According to GGA-PBE, a neutral Si antisite on the Sn site (next to 1 Si and 3 Sn) in Sn2GeSi in R3m, rhombohedral (28 atoms per supercell) has an average DOS within approximately ±0.4 eV of the Fermi level of 0.199 states/eV per atom.
According to r2SCAN meta-GGA, a neutral Se vacancy (6-fold site) in LiAsSe2 in C2/m, monoclinic (32 atoms per supercell) has a theoretical maximum bandgap in the neighbourhood of the Fermi energy of 0.230 eV and a theoretical gap between the highest occupied and lowest unoccupied levels of 0.230 eV. Experiment gives undoped LiAsSe2 (Cc) an optical gap of 1.06 eV (at an unstated temperature).
According to GGA-PBE, Zn substituting for Cu in chalcopyrite copper gallium telluride (+1.6% biaxial strain in the (001) plane, 1/8 doping) has a theoretical gap between the highest occupied and lowest unoccupied levels of 0.000 eV.
At the DFT-LDA level, a (110)-oriented surface of Fe2CoNi in P4/mmm, tetragonal (8.2 Å slab) shows a magnetic moment of 1.97 μB/atom.